Crystal, Symmetry, Case, Functional, Remark, Result, experiment
monoclinic MgBe3Ge4P8, #5, -0.75% biaxial strain in the (001) plane, r2SCAN meta-GGA, -, volume per atom 18.4 Å3/atom, -
CrAg5P, P4/mmm, on the lattice of CrPd5P, r2SCAN meta-GGA, -, net magnetic moment μ 0.64 μB per atom, -
Rb2Ag2HfSe4, C222, -, GGA-PBEsol, -, incompressibility 25 GPa, -
trirutile MgBi2O6, -, -1.5% uniaxial strain along [110], r2SCAN meta-GGA, -, volume per atom 12.6 Å3/atom, -
Nb11W, Immm, -1.5% uniaxial strain along [010], r2SCAN meta-GGA, -, a 4.698 Å; unit cell dimension b 9.163 Å; cell parameter along the c axis 9.919 Å; mass per unit volume 9.379 g/cm^3; nearest-neighbor distance averaged over all atoms 2.801 Å; shortest W–X distance (X in the first shell) 2.782 Å, -
triclinic C10H11NTe, #2, at 4 GPa, rVV10, -, calculated smallest direct gap 2.421 eV, -
tetragonal Zr4FeCu3, #123, -, r2SCAN meta-GGA, -, volume per atom 17.1 Å3/atom, -
monoclinic HfVSe3Te, #6, spins ferromagnetic, r2SCAN+D3(BJ), -, "near-Fermi-level density of states (DOS, window half-width ≈ 0.4 eV) 0.395 states/eV per atom; DOS spin polarization near E_F 61.95 %; maximum local spin moment 1.521 μB", -
CsCl-type YAs, #221, -, MS2, -, volume per atom 22.5 Å3/atom, YAs (Fm-3m): volume = 24.21 Å³/atom (diffraction)
ZrTiSe2H2Br2, R3m, "-2.25% biaxial strain in the (0001) plane, other dimensions held", r2SCAN+D3(BJ), -, total energy per atom referenced to zero strain 12.47 meV atom⁻¹; average in-plane stress (σ_xx + σ_yy)/2 (tensile > 0) -5.117 GPa, -
trigonal Ti3S2Se2Te2, #156, -, optB88-vdW, -, "near-Fermi-level density of states (DOS, window half-width ≈ 0.2 eV) 0.521 states/eV per atom", -
LiCa2AgCl6, R3, -1% biaxial strain in the (0001) plane, r2SCAN meta-GGA, -, total energy per atom referenced to zero strain 0.783 meV atom⁻¹; average in-plane stress (σ_xx + σ_yy)/2 (tensile > 0) -0.458 GPa, -
orthorhombic LaRuC2, #38, -, GGA-PBEsol, -, formation energy from the elements -0.18 eV per atom, -
Cr5Fe3, Cmmm, -, mTASK, doubtful, calculated bandgap 0.00 eV, -
TiPt2CoGe2, P-6m2, at 9 GPa, PET-OMat-S (machine-learned potential), -, volume per atom 14.1 Å3/atom, -
tetragonal MgAl2Se2S2, #81, -, GGA-PBEsol, -, calculated smallest direct gap 2.992 eV, -